Relaxed structures from a DFT study of Mn on Ga's site in Ga2O3 (R-3c)

They can include metastable forms and reference structures, such as a clean host or a free molecule. Learned potentials proposed many of the starting structures, and made any amorphous part.

A periodic cell (Ga31MnO48, charge +4), relaxed in HSE06:
80
Lattice="-4.9855 -8.6352 0 -9.971 0 0 -4.9855 -2.8784 -8.9624" pbc="T T T"
Ga -14.953 -8.635 -8.674
Ga -10.06 -8.573 -8.725
Ga -7.486 -4.427 -8.717
Ga -12.358 -4.272 -8.722
O -13.927 -10.074 -7.874
O -16.712 -8.803 -7.873
O -9.246 -7.08 -7.866
O -14.221 -7.024 -7.872
O -11.475 -5.724 -7.867
O -9.187 -4.469 -7.865
O -11.753 -8.763 -7.838
O -6.469 -5.801 -7.838
O -11.682 -2.705 -7.837
O -9.202 -10.128 -7.716
O -14.135 -4.23 -7.722
O -6.571 -2.911 -7.713
Ga -7.531 -7.233 -7.049
Ga -12.465 -7.131 -7.048
Ga -9.911 -2.907 -7.05
Mn -4.986 -2.88 -6.708
Ga -17.288 -10.094 -6.408
Ga -12.522 -9.927 -6.409
Ga -15.05 -5.89 -6.405
Ga -9.969 -5.758 -6.42
O -8.293 -8.608 -5.73
O -13.272 -5.789 -5.73
O -8.335 -2.885 -5.739
O -15.614 -10.222 -5.583
O -10.756 -10.246 -5.603
O -13.256 -8.422 -5.582
O -15.992 -7.276 -5.581
O -10.975 -7.192 -5.614
O -8.222 -5.914 -5.617
O -10.71 -4.171 -5.615
O -5.685 -4.199 -5.603
O -13.465 -2.833 -5.604
Ga -9.957 -8.608 -4.782
Ga -12.444 -4.345 -4.781
Ga -7.504 -4.325 -4.783
Ga -14.954 -8.639 -4.712
Ga -12.45 -7.225 -4.175
Ga -7.456 -7.175 -4.175
Ga -10.002 -2.877 -4.173
Ga -4.982 -2.879 -3.959
O -11.474 -8.658 -3.379
O -9.19 -7.338 -3.4
O -11.728 -5.639 -3.398
O -6.707 -5.611 -3.381
O -8.987 -4.293 -3.401
O -3.993 -4.339 -3.359
O -11.727 -3.003 -3.378
O -6.741 -3.009 -3.361
O -4.214 -1.292 -3.359
O -6.497 -8.636 -3.334
O -14.193 -7.324 -3.333
O -9.213 -1.315 -3.335
Ga -9.968 -5.758 -2.602
Ga -4.99 -5.769 -2.558
Ga -7.482 -1.433 -2.558
Ga -2.478 -1.44 -2.554
Ga -9.932 -8.648 -1.955
Ga -12.491 -4.346 -1.953
Ga -7.485 -4.281 -1.954
Ga -14.955 -8.634 -1.907
O -10.662 -7.074 -1.166
O -8.485 -5.7 -1.165
O -10.76 -4.503 -1.167
O -5.749 -4.444 -1.153
O -5.955 -1.434 -1.152
O -8.192 -8.78 -1.089
O -13.474 -5.788 -1.088
O -3.246 -2.764 -1.149
O -8.243 -2.708 -1.089
O -13.243 -8.715 -1.016
O -5.775 -7.111 -1.023
O -10.895 -1.444 -1.019
Ga -12.354 -7.156 -0.396
Ga -7.565 -7.127 -0.396
Ga -9.989 -2.993 -0.396
Ga -4.983 -2.881 -0.3

A periodic cell (Ga31MnO48, charge +3, net moment 1 μB), relaxed in HSE06 with forces of up to 0.11 eV/Å left:
80
Lattice="-4.9855 -8.6352 0 -9.971 0 0 -4.9855 -2.8784 -8.9624" pbc="T T T"
Ga -14.955 -8.608 -8.67
Ga -10.057 -8.572 -8.741
Ga -7.511 -4.437 -8.741
Ga -12.477 -4.279 -8.651
O -13.93 -10.073 -7.876
O -16.716 -8.803 -7.872
O -9.242 -7.087 -7.86
O -14.193 -7.041 -7.856
O -6.489 -5.795 -7.856
O -11.49 -5.729 -7.853
O -9.205 -4.464 -7.866
O -11.738 -8.783 -7.837
O -6.569 -2.942 -7.755
O -11.709 -2.704 -7.834
O -9.212 -10.181 -7.735
O -14.209 -4.366 -7.739
Ga -9.923 -2.898 -7.052
Ga -12.449 -7.157 -7.021
Ga -7.507 -7.22 -7.046
Mn -4.963 -2.967 -6.788
Ga -17.314 -10.093 -6.401
Ga -12.495 -9.953 -6.394
Ga -14.956 -5.837 -6.436
Ga -9.966 -5.762 -6.425
O -8.25 -8.58 -5.686
O -8.346 -2.888 -5.731
O -10.722 -10.255 -5.631
O -15.625 -10.217 -5.589
O -13.239 -8.461 -5.579
O -15.953 -7.23 -5.605
O -10.947 -7.208 -5.616
O -13.22 -5.887 -5.601
O -8.221 -5.904 -5.622
O -10.706 -4.174 -5.615
O -5.687 -4.201 -5.592
O -13.458 -2.873 -5.625
Ga -9.948 -8.62 -4.791
Ga -12.438 -4.35 -4.778
Ga -7.5 -4.324 -4.787
Ga -14.953 -8.62 -4.731
Ga -12.46 -7.196 -4.181
Ga -7.462 -7.18 -4.2
Ga -9.996 -2.866 -4.172
Ga -4.985 -2.875 -4.025
O -11.48 -8.644 -3.377
O -6.498 -8.627 -3.361
O -9.192 -7.33 -3.393
O -11.714 -5.627 -3.359
O -6.717 -5.608 -3.386
O -8.986 -4.287 -3.399
O -3.998 -4.328 -3.357
O -11.728 -3 -3.386
O -6.736 -2.996 -3.364
O -4.216 -1.296 -3.37
O -14.201 -7.324 -3.325
O -9.208 -1.306 -3.343
Ga -4.997 -5.757 -2.575
Ga -9.961 -5.749 -2.584
Ga -2.473 -1.432 -2.564
Ga -7.48 -1.422 -2.534
Ga -9.946 -8.648 -1.964
Ga -7.495 -4.265 -1.96
Ga -14.964 -8.621 -1.916
Ga -12.481 -4.333 -1.941
O -10.657 -7.064 -1.158
O -8.484 -5.69 -1.162
O -5.761 -4.436 -1.15
O -3.28 -2.763 -1.151
O -8.215 -8.769 -1.097
O -13.474 -5.787 -1.083
O -10.748 -4.461 -1.136
O -8.257 -2.701 -1.099
O -10.951 -1.437 -1.097
O -5.988 -1.411 -1.132
O -13.259 -8.699 -1.022
O -5.792 -7.096 -1.047
Ga -12.345 -7.161 -0.401
Ga -7.576 -7.125 -0.395
Ga -9.992 -2.909 -0.331
Ga -5.027 -2.859 -0.3

A periodic cell (Ga31MnO48, charge +2, net moment 2 μB), relaxed in HSE06 with forces of up to 0.31 eV/Å left:
80
Lattice="-4.9855 -8.6352 0 -9.971 0 0 -4.9855 -2.8784 -8.9624" pbc="T T T"
Ga -10.047 -8.553 -8.754
Ga -14.931 -8.623 -8.668
Ga -7.456 -4.328 -8.667
Ga -12.476 -4.292 -8.649
O -13.951 -10.085 -7.855
O -16.713 -8.802 -7.867
O -11.717 -8.765 -7.852
O -9.233 -7.079 -7.859
O -14.196 -7.041 -7.855
O -6.486 -5.78 -7.851
O -9.2 -4.449 -7.851
O -9.23 -10.172 -7.751
O -11.492 -5.737 -7.847
O -14.237 -4.354 -7.772
O -6.641 -2.804 -7.768
O -11.725 -2.708 -7.836
Ga -12.455 -7.183 -7.019
Ga -7.497 -7.212 -7.048
Ga -9.947 -2.899 -7.024
Mn -5.029 -2.953 -6.848
Ga -17.34 -10.101 -6.384
Ga -12.486 -10.066 -6.433
Ga -14.965 -5.816 -6.435
Ga -9.973 -5.76 -6.426
O -8.259 -8.575 -5.684
O -15.657 -10.211 -5.586
O -10.719 -10.248 -5.619
O -13.214 -8.507 -5.605
O -15.947 -7.231 -5.613
O -10.945 -7.207 -5.61
O -13.23 -5.893 -5.61
O -8.229 -5.907 -5.618
O -10.731 -4.19 -5.613
O -5.717 -4.188 -5.613
O -13.472 -2.876 -5.635
O -8.446 -2.885 -5.606
Ga -14.933 -8.631 -4.753
Ga -9.953 -8.624 -4.78
Ga -12.454 -4.347 -4.781
Ga -7.504 -4.324 -4.781
Ga -12.454 -7.207 -4.19
Ga -7.455 -7.189 -4.196
Ga -9.967 -2.871 -4.176
Ga -4.98 -2.881 -4.076
O -11.476 -8.647 -3.37
O -6.494 -8.633 -3.366
O -14.189 -7.324 -3.355
O -9.188 -7.334 -3.39
O -11.711 -5.637 -3.357
O -6.715 -5.611 -3.393
O -8.984 -4.307 -3.363
O -3.996 -4.329 -3.362
O -11.714 -3.009 -3.387
O -6.726 -3.002 -3.359
O -4.209 -1.307 -3.363
O -9.202 -1.3 -3.333
Ga -9.957 -5.76 -2.569
Ga -4.995 -5.766 -2.577
Ga -7.471 -1.433 -2.538
Ga -2.463 -1.446 -2.539
Ga -9.931 -8.651 -1.957
Ga -14.959 -8.628 -1.93
Ga -12.471 -4.323 -1.942
Ga -7.486 -4.289 -1.943
O -10.65 -7.07 -1.153
O -5.739 -4.415 -1.153
O -8.206 -8.767 -1.101
O -5.755 -7.054 -1.118
O -13.451 -5.778 -1.082
O -8.451 -5.731 -1.132
O -10.735 -4.468 -1.129
O -3.249 -2.75 -1.131
O -8.248 -2.709 -1.096
O -10.944 -1.442 -1.117
O -5.979 -1.407 -1.12
O -13.251 -8.692 -1.029
Ga -12.335 -7.161 -0.391
Ga -7.495 -7.174 -0.33
Ga -9.996 -2.903 -0.335
Ga -4.985 -2.84 -0.3

A periodic cell (Ga31MnO48, charge +1, net moment 3 μB), relaxed in HSE06 with forces of up to 0.25 eV/Å left:
80
Lattice="-4.9855 -8.6352 0 -9.971 0 0 -4.9855 -2.8784 -8.9624" pbc="T T T"
Ga -14.954 -8.636 -8.671
Ga -9.978 -8.649 -8.667
Ga -12.467 -4.305 -8.668
Ga -7.461 -4.319 -8.667
O -13.954 -10.084 -7.854
O -16.706 -8.773 -7.856
O -14.2 -7.045 -7.855
O -9.058 -10.145 -7.799
O -11.713 -8.769 -7.845
O -9.222 -7.079 -7.845
O -6.486 -5.762 -7.846
O -11.487 -5.746 -7.846
O -14.221 -4.351 -7.797
O -9.196 -4.447 -7.845
O -6.622 -2.775 -7.798
O -11.707 -2.738 -7.846
Ga -12.458 -7.188 -7.024
Ga -7.485 -7.198 -7.024
Ga -9.962 -2.887 -7.024
Mn -4.981 -2.881 -6.903
Ga -17.426 -10.069 -6.437
Ga -12.476 -10.061 -6.436
Ga -14.96 -5.779 -6.435
Ga -9.969 -5.758 -6.431
O -15.704 -10.207 -5.61
O -10.711 -10.237 -5.627
O -13.222 -8.504 -5.609
O -8.234 -8.519 -5.613
O -15.938 -7.203 -5.608
O -10.949 -7.201 -5.607
O -13.226 -5.883 -5.613
O -8.229 -5.887 -5.609
O -10.731 -4.19 -5.609
O -5.72 -4.162 -5.628
O -13.476 -2.875 -5.627
O -8.447 -2.876 -5.613
Ga -14.954 -8.637 -4.772
Ga -9.956 -8.625 -4.778
Ga -12.459 -4.336 -4.776
Ga -7.493 -4.315 -4.777
Ga -12.462 -7.206 -4.189
Ga -7.468 -7.193 -4.189
Ga -9.975 -2.875 -4.189
Ga -4.983 -2.879 -4.109
O -11.47 -8.648 -3.384
O -6.495 -8.635 -3.362
O -14.196 -7.325 -3.36
O -9.202 -7.328 -3.362
O -11.714 -5.634 -3.361
O -6.717 -5.612 -3.383
O -8.99 -4.309 -3.361
O -4.005 -4.329 -3.363
O -11.719 -3.011 -3.382
O -6.727 -3.003 -3.363
O -9.214 -1.309 -3.361
O -4.217 -1.306 -3.362
Ga -9.969 -5.758 -2.549
Ga -4.994 -5.767 -2.536
Ga -7.479 -1.428 -2.536
Ga -2.477 -1.445 -2.536
Ga -14.955 -8.637 -1.941
Ga -9.956 -8.641 -1.941
Ga -12.472 -4.329 -1.941
Ga -7.479 -4.306 -1.94
O -13.212 -8.76 -1.123
O -8.214 -8.766 -1.102
O -10.712 -7.073 -1.127
O -5.749 -7.07 -1.123
O -13.451 -5.775 -1.1
O -8.461 -5.746 -1.127
O -10.734 -4.461 -1.128
O -5.742 -4.45 -1.126
O -3.246 -2.755 -1.125
O -8.244 -2.736 -1.102
O -10.945 -1.449 -1.121
O -5.962 -1.438 -1.125
Ga -12.44 -7.204 -0.318
Ga -7.481 -7.176 -0.317
Ga -9.986 -2.897 -0.319
Ga -4.984 -2.88 -0.297

A periodic cell (Ga31MnO48, net moment 4 μB), relaxed in HSE06 with forces of up to 0.15 eV/Å left:
80
Lattice="-4.9855 -8.6352 0 -9.971 0 0 -4.9855 -2.8784 -8.9624" pbc="T T T"
Ga -14.964 -8.644 -8.668
Ga -9.977 -8.648 -8.67
Ga -12.454 -4.333 -8.672
Ga -7.476 -4.315 -8.666
O -6.498 -5.762 -7.851
O -14.165 -4.51 -7.87
O -6.755 -2.73 -7.854
O -13.99 -10.069 -7.84
O -9.037 -10.124 -7.831
O -16.711 -8.776 -7.844
O -11.705 -8.762 -7.837
O -14.197 -7.093 -7.846
O -9.216 -7.08 -7.844
O -11.473 -5.768 -7.846
O -9.213 -4.449 -7.842
O -11.712 -2.752 -7.84
Ga -12.461 -7.198 -7.017
Ga -7.48 -7.197 -7.024
Ga -9.968 -2.878 -7.02
Mn -4.986 -2.886 -6.978
Ga -14.94 -5.772 -6.46
Ga -17.442 -10.076 -6.419
Ga -12.458 -10.069 -6.423
Ga -9.969 -5.755 -6.43
O -5.727 -4.156 -5.673
O -15.707 -10.204 -5.6
O -13.219 -8.503 -5.597
O -8.236 -8.507 -5.606
O -15.931 -7.193 -5.611
O -10.95 -7.184 -5.596
O -13.219 -5.885 -5.601
O -8.226 -5.881 -5.611
O -10.727 -4.189 -5.602
O -13.421 -2.863 -5.564
O -8.455 -2.878 -5.604
O -10.754 -10.169 -5.536
Ga -14.954 -8.633 -4.778
Ga -9.97 -8.614 -4.767
Ga -12.458 -4.321 -4.769
Ga -7.472 -4.309 -4.789
Ga -12.464 -7.195 -4.183
Ga -7.472 -7.193 -4.193
Ga -9.968 -2.877 -4.185
Ga -4.971 -2.85 -4.172
O -6.494 -8.631 -3.366
O -14.197 -7.321 -3.359
O -9.207 -7.316 -3.367
O -11.709 -5.624 -3.354
O -6.709 -5.616 -3.389
O -8.987 -4.32 -3.371
O -4.009 -4.315 -3.364
O -6.711 -3.012 -3.374
O -9.212 -1.307 -3.363
O -11.484 -8.621 -3.339
O -11.697 -3.007 -3.35
O -4.22 -1.295 -3.345
Ga -9.965 -5.755 -2.537
Ga -4.983 -5.756 -2.54
Ga -7.476 -1.444 -2.543
Ga -2.483 -1.437 -2.533
Ga -7.472 -4.326 -1.956
Ga -14.953 -8.633 -1.943
Ga -9.969 -8.638 -1.94
Ga -12.461 -4.321 -1.938
O -13.218 -8.771 -1.12
O -8.236 -8.77 -1.125
O -10.727 -7.071 -1.118
O -5.75 -7.066 -1.129
O -13.443 -5.768 -1.112
O -8.451 -5.764 -1.131
O -10.721 -4.453 -1.118
O -5.737 -4.456 -1.126
O -8.225 -2.763 -1.147
O -3.248 -2.757 -1.118
O -10.947 -1.438 -1.121
O -5.964 -1.447 -1.119
Ga -12.461 -7.211 -0.299
Ga -7.485 -7.204 -0.292
Ga -9.953 -2.88 -0.305
Ga -4.981 -2.888 -0.297

A periodic cell (Ga31MnO48, charge -1, net moment 5 μB), relaxed in HSE06:
80
Lattice="-4.9855 -8.6352 0 -9.971 0 0 -4.9855 -2.8784 -8.9624" pbc="T T T"
Ga -14.954 -8.637 -8.662
Ga -9.962 -8.617 -8.67
Ga -12.448 -4.333 -8.669
Ga -7.495 -4.323 -8.67
O -8.898 -9.96 -7.884
O -14.142 -4.583 -7.883
O -6.866 -2.728 -7.883
O -14.009 -10.061 -7.834
O -11.694 -8.761 -7.84
O -16.658 -8.74 -7.833
O -14.194 -7.105 -7.834
O -9.202 -7.049 -7.843
O -11.472 -5.776 -7.844
O -6.501 -5.751 -7.84
O -9.231 -4.445 -7.843
O -11.708 -2.758 -7.84
Mn -4.984 -2.879 -7.141
Ga -12.467 -7.206 -7.016
Ga -7.465 -7.197 -7.016
Ga -9.974 -2.871 -7.016
Ga -17.465 -10.078 -6.428
Ga -12.452 -10.09 -6.427
Ga -9.969 -5.758 -6.43
Ga -14.946 -5.742 -6.428
O -15.716 -10.206 -5.596
O -13.217 -8.514 -5.595
O -8.233 -8.5 -5.593
O -15.931 -7.193 -5.595
O -10.949 -7.192 -5.598
O -13.209 -5.894 -5.593
O -8.236 -5.891 -5.599
O -10.722 -4.195 -5.599
O -8.465 -2.885 -5.593
O -10.765 -10.166 -5.539
O -5.756 -4.248 -5.539
O -13.387 -2.866 -5.54
Ga -14.955 -8.637 -4.786
Ga -9.977 -8.633 -4.771
Ga -12.455 -4.315 -4.772
Ga -7.476 -4.327 -4.77
Ga -4.984 -2.879 -4.256
Ga -12.464 -7.194 -4.185
Ga -7.477 -7.201 -4.186
Ga -9.964 -2.878 -4.186
O -6.494 -8.637 -3.362
O -14.198 -7.325 -3.361
O -9.218 -7.318 -3.366
O -11.697 -5.625 -3.366
O -8.991 -4.328 -3.367
O -3.998 -4.31 -3.36
O -6.713 -3.015 -3.358
O -9.213 -1.308 -3.361
O -4.237 -1.31 -3.359
O -11.496 -8.62 -3.332
O -6.727 -5.649 -3.331
O -11.682 -3.002 -3.332
Ga -9.969 -5.758 -2.53
Ga -4.971 -5.751 -2.542
Ga -7.476 -1.453 -2.542
Ga -2.502 -1.435 -2.542
Ga -9.983 -8.639 -1.953
Ga -12.455 -4.306 -1.954
Ga -7.467 -4.331 -1.953
Ga -14.954 -8.636 -1.942
O -8.253 -8.767 -1.155
O -13.43 -5.74 -1.155
O -8.223 -2.772 -1.156
O -13.222 -8.77 -1.113
O -10.734 -7.068 -1.122
O -5.737 -7.073 -1.113
O -8.454 -5.766 -1.121
O -5.733 -4.451 -1.118
O -10.717 -4.444 -1.123
O -3.25 -2.748 -1.117
O -10.949 -1.435 -1.113
O -5.967 -1.446 -1.116
Ga -12.468 -7.178 -0.292
Ga -7.491 -7.213 -0.292
Ga -9.948 -2.884 -0.292
Ga -4.983 -2.88 -0.297

A periodic cell (Ga31MnO48, charge -2), relaxed in HSE06:
80
Lattice="-4.9855 -8.6352 0 -9.971 0 0 -4.9855 -2.8784 -8.9624" pbc="T T T"
Ga -14.954 -8.634 -8.679
Ga -12.487 -4.319 -8.651
Ga -9.955 -8.662 -8.649
Ga -7.466 -4.296 -8.648
O -14.008 -10.062 -7.857
O -8.906 -10.015 -7.898
O -16.661 -8.738 -7.854
O -11.699 -8.744 -7.858
O -14.195 -7.098 -7.854
O -9.208 -7.062 -7.851
O -11.48 -5.769 -7.853
O -6.516 -5.763 -7.862
O -14.185 -4.535 -7.893
O -11.69 -2.763 -7.861
O -6.813 -2.715 -7.884
O -9.224 -4.448 -7.85
Ga -12.477 -7.204 -7.028
Ga -7.464 -7.203 -7.027
Ga -9.969 -2.866 -7.028
Mn -4.986 -2.881 -6.917
Ga -17.497 -10.095 -6.461
Ga -12.415 -10.107 -6.456
Ga -14.952 -5.696 -6.461
Ga -9.972 -5.759 -6.443
O -15.721 -10.201 -5.614
O -13.216 -8.52 -5.613
O -8.232 -8.5 -5.607
O -15.926 -7.185 -5.61
O -10.954 -7.182 -5.605
O -13.216 -5.895 -5.609
O -8.248 -5.901 -5.607
O -5.795 -4.26 -5.554
O -10.714 -4.197 -5.608
O -13.363 -2.879 -5.56
O -8.467 -2.877 -5.604
O -10.767 -10.128 -5.544
Ga -14.955 -8.634 -4.806
Ga -9.972 -8.62 -4.781
Ga -12.452 -4.321 -4.789
Ga -7.495 -4.328 -4.783
Ga -4.99 -2.877 -4.304
Ga -12.472 -7.197 -4.198
Ga -7.471 -7.201 -4.198
Ga -9.97 -2.868 -4.199
O -6.497 -8.637 -3.372
O -14.201 -7.321 -3.371
O -9.215 -7.315 -3.374
O -11.702 -5.627 -3.375
O -8.998 -4.323 -3.376
O -4.01 -4.308 -3.381
O -6.712 -3.009 -3.371
O -9.214 -1.305 -3.37
O -4.235 -1.315 -3.375
O -11.497 -8.616 -3.344
O -6.731 -5.647 -3.341
O -11.687 -3 -3.347
Ga -9.972 -5.756 -2.541
Ga -4.976 -5.745 -2.545
Ga -7.472 -1.453 -2.546
Ga -2.508 -1.436 -2.545
Ga -9.986 -8.639 -1.958
Ga -12.461 -4.304 -1.963
Ga -7.467 -4.329 -1.958
Ga -14.956 -8.636 -1.933
O -8.256 -8.762 -1.163
O -13.43 -5.74 -1.163
O -8.226 -2.772 -1.163
O -13.215 -8.777 -1.14
O -10.743 -7.066 -1.137
O -5.738 -7.063 -1.134
O -8.452 -5.771 -1.133
O -5.736 -4.452 -1.127
O -10.718 -4.437 -1.14
O -3.253 -2.751 -1.128
O -10.961 -1.439 -1.137
O -5.966 -1.445 -1.125
Ga -12.483 -7.189 -0.295
Ga -7.476 -7.222 -0.29
Ga -9.951 -2.865 -0.295
Ga -4.985 -2.883 -0.308

A periodic cell (Ga31MnO48, charge -2, net moment 6 μB), relaxed in HSE06 with forces of up to 0.17 eV/Å left:
80
Lattice="-4.9855 -8.6352 0 -9.971 0 0 -4.9855 -2.8784 -8.9624" pbc="T T T"
Ga -14.955 -8.636 -8.666
Ga -9.964 -8.619 -8.67
Ga -12.448 -4.331 -8.67
Ga -7.493 -4.324 -8.671
O -8.899 -9.956 -7.886
O -14.136 -4.585 -7.883
O -6.869 -2.732 -7.883
O -14.007 -10.061 -7.836
O -11.698 -8.759 -7.841
O -16.661 -8.742 -7.833
O -14.195 -7.103 -7.833
O -9.203 -7.051 -7.843
O -11.474 -5.776 -7.846
O -6.503 -5.756 -7.844
O -9.23 -4.444 -7.843
O -11.705 -2.755 -7.843
Mn -4.984 -2.879 -7.14
Ga -12.466 -7.206 -7.014
Ga -7.467 -7.196 -7.015
Ga -9.973 -2.871 -7.015
Ga -17.467 -10.08 -6.427
Ga -12.448 -10.091 -6.426
Ga -9.968 -5.759 -6.428
Ga -14.947 -5.739 -6.427
O -15.715 -10.203 -5.598
O -13.219 -8.516 -5.597
O -8.231 -8.5 -5.594
O -15.928 -7.193 -5.595
O -10.946 -7.191 -5.596
O -13.209 -5.895 -5.594
O -8.236 -5.89 -5.6
O -10.723 -4.197 -5.6
O -8.464 -2.882 -5.591
O -10.767 -10.16 -5.536
O -5.759 -4.251 -5.536
O -13.382 -2.867 -5.538
Ga -14.954 -8.637 -4.782
Ga -9.974 -8.634 -4.772
Ga -12.456 -4.316 -4.773
Ga -7.476 -4.326 -4.772
Ga -4.984 -2.88 -4.261
Ga -12.464 -7.194 -4.186
Ga -7.477 -7.201 -4.186
Ga -9.966 -2.878 -4.186
O -6.497 -8.638 -3.362
O -14.198 -7.323 -3.359
O -9.215 -7.319 -3.364
O -11.7 -5.626 -3.363
O -8.992 -4.326 -3.366
O -4.002 -4.31 -3.36
O -6.711 -3.013 -3.356
O -9.212 -1.309 -3.359
O -4.238 -1.314 -3.358
O -11.497 -8.621 -3.337
O -6.727 -5.648 -3.334
O -11.684 -3.002 -3.336
Ga -9.969 -5.758 -2.534
Ga -4.974 -5.751 -2.542
Ga -7.475 -1.452 -2.542
Ga -2.502 -1.436 -2.543
Ga -9.982 -8.638 -1.953
Ga -12.456 -4.307 -1.954
Ga -7.468 -4.33 -1.953
Ga -14.954 -8.637 -1.939
O -8.252 -8.766 -1.151
O -8.225 -2.772 -1.151
O -13.218 -8.768 -1.114
O -10.732 -7.068 -1.123
O -5.739 -7.072 -1.114
O -8.454 -5.763 -1.119
O -13.429 -5.74 -1.149
O -10.719 -4.446 -1.123
O -5.734 -4.449 -1.119
O -3.251 -2.75 -1.119
O -10.947 -1.438 -1.111
O -5.964 -1.445 -1.116
Ga -12.465 -7.18 -0.294
Ga -7.489 -7.21 -0.294
Ga -9.951 -2.886 -0.293
Ga -4.983 -2.88 -0.298

A periodic cell (Ga31MnO48, charge +4), relaxed in DD-RSH-CAM with forces of up to 0.14 eV/Å left:
80
Lattice="-4.9855 -8.6352 0 -9.971 0 0 -4.9855 -2.8784 -8.9624" pbc="T T T"
Ga -10.087 -8.534 -8.773
Ga -7.511 -4.476 -8.775
Ga -12.313 -4.268 -8.771
Ga -14.954 -8.634 -8.655
O -13.905 -10.088 -7.858
O -16.734 -8.814 -7.858
O -9.241 -7.086 -7.868
O -14.22 -6.999 -7.857
O -11.484 -5.726 -7.868
O -9.183 -4.461 -7.867
O -11.734 -8.795 -7.832
O -6.453 -5.767 -7.834
O -11.717 -2.706 -7.831
O -9.268 -10.247 -7.635
O -14.201 -4.12 -7.638
O -6.418 -2.908 -7.636
Ga -7.522 -7.225 -7.023
Ga -12.462 -7.144 -7.022
Ga -9.921 -2.904 -7.024
Mn -4.976 -2.882 -6.996
Ga -12.526 -9.958 -6.351
Ga -15.021 -5.873 -6.35
Ga -9.97 -5.758 -6.424
Ga -17.315 -10.079 -6.35
O -8.249 -8.558 -5.656
O -13.25 -5.853 -5.651
O -8.404 -2.871 -5.659
O -10.739 -10.275 -5.607
O -15.634 -10.212 -5.578
O -13.254 -8.441 -5.579
O -15.976 -7.262 -5.58
O -10.962 -7.2 -5.623
O -8.223 -5.899 -5.625
O -10.722 -4.178 -5.623
O -5.669 -4.168 -5.612
O -13.497 -2.834 -5.614
Ga -9.949 -8.616 -4.786
Ga -12.454 -4.344 -4.784
Ga -7.502 -4.314 -4.787
Ga -14.955 -8.637 -4.697
Ga -12.46 -7.206 -4.186
Ga -7.468 -7.189 -4.187
Ga -9.98 -2.878 -4.186
Ga -4.983 -2.878 -4.111
O -11.476 -8.649 -3.392
O -9.193 -7.335 -3.378
O -11.723 -5.639 -3.374
O -6.714 -5.614 -3.395
O -8.99 -4.298 -3.378
O -3.998 -4.329 -3.367
O -11.718 -3.011 -3.391
O -6.732 -3.008 -3.367
O -4.219 -1.3 -3.365
O -6.494 -8.636 -3.328
O -14.199 -7.326 -3.326
O -9.215 -1.308 -3.327
Ga -9.969 -5.758 -2.581
Ga -4.996 -5.759 -2.588
Ga -2.48 -1.451 -2.587
Ga -7.474 -1.431 -2.587
Ga -9.917 -8.651 -1.98
Ga -12.499 -4.359 -1.98
Ga -7.491 -4.267 -1.982
Ga -14.956 -8.636 -1.908
O -5.759 -4.433 -1.163
O -3.256 -2.779 -1.161
O -5.94 -1.434 -1.16
O -8.176 -8.78 -1.069
O -10.641 -7.084 -1.147
O -13.483 -5.802 -1.07
O -8.487 -5.677 -1.146
O -10.778 -4.515 -1.145
O -8.25 -2.692 -1.073
O -13.225 -8.72 -1.031
O -5.778 -7.097 -1.034
O -10.911 -1.458 -1.037
Ga -12.333 -7.163 -0.407
Ga -7.571 -7.103 -0.409
Ga -10.005 -3.004 -0.408
Ga -4.985 -2.882 -0.307

A periodic cell (Ga31MnO48, charge +4), relaxed in DD-RSH-CAM:
80
Lattice="-4.9855 -8.6352 0 -9.971 0 0 -4.9855 -2.8784 -8.9624" pbc="T T T"
Ga -10.078 -8.563 -8.753
Ga -7.487 -4.45 -8.753
Ga -12.341 -4.262 -8.752
Ga -14.954 -8.635 -8.674
O -13.927 -10.08 -7.877
O -16.717 -8.799 -7.876
O -9.247 -7.084 -7.866
O -14.215 -7.023 -7.876
O -11.477 -5.72 -7.867
O -9.181 -4.468 -7.865
O -11.756 -8.775 -7.833
O -6.458 -5.797 -7.836
O -11.69 -2.697 -7.834
O -9.228 -10.121 -7.708
O -14.114 -4.215 -7.71
O -6.56 -2.936 -7.709
Ga -7.532 -7.227 -7.04
Ga -12.459 -7.133 -7.039
Ga -9.914 -2.912 -7.039
Mn -4.983 -2.88 -6.665
Ga -17.282 -10.072 -6.403
Ga -12.547 -9.933 -6.403
Ga -15.033 -5.905 -6.403
Ga -9.969 -5.758 -6.427
O -8.269 -8.586 -5.692
O -13.266 -5.821 -5.691
O -8.371 -2.872 -5.694
O -15.622 -10.212 -5.585
O -10.757 -10.245 -5.597
O -13.26 -8.43 -5.584
O -15.982 -7.272 -5.584
O -10.968 -7.195 -5.618
O -8.224 -5.907 -5.619
O -10.715 -4.176 -5.619
O -5.688 -4.199 -5.598
O -13.462 -2.833 -5.596
Ga -9.954 -8.599 -4.777
Ga -12.437 -4.351 -4.776
Ga -7.515 -4.325 -4.777
Ga -14.954 -8.637 -4.701
Ga -12.461 -7.213 -4.193
Ga -7.461 -7.187 -4.192
Ga -9.984 -2.872 -4.192
Ga -4.982 -2.879 -3.946
O -11.473 -8.649 -3.387
O -9.19 -7.339 -3.391
O -11.729 -5.639 -3.389
O -6.714 -5.614 -3.387
O -8.987 -4.292 -3.391
O -3.998 -4.337 -3.353
O -11.718 -3.009 -3.386
O -6.738 -3.003 -3.353
O -4.212 -1.297 -3.352
O -6.495 -8.637 -3.334
O -14.198 -7.324 -3.332
O -9.212 -1.309 -3.333
Ga -9.969 -5.758 -2.593
Ga -4.999 -5.77 -2.572
Ga -7.48 -1.42 -2.571
Ga -2.469 -1.447 -2.571
Ga -9.925 -8.651 -1.967
Ga -12.496 -4.351 -1.966
Ga -7.486 -4.274 -1.967
Ga -14.955 -8.636 -1.906
O -10.651 -7.078 -1.165
O -8.488 -5.69 -1.164
O -10.768 -4.511 -1.165
O -5.753 -4.44 -1.154
O -3.251 -2.771 -1.152
O -5.948 -1.435 -1.153
O -8.185 -8.782 -1.093
O -13.479 -5.794 -1.091
O -8.245 -2.702 -1.093
O -13.235 -8.709 -1.025
O -5.784 -7.114 -1.025
O -10.893 -1.456 -1.028
Ga -12.342 -7.151 -0.411
Ga -7.577 -7.119 -0.412
Ga -9.99 -3.006 -0.412
Ga -4.983 -2.881 -0.29
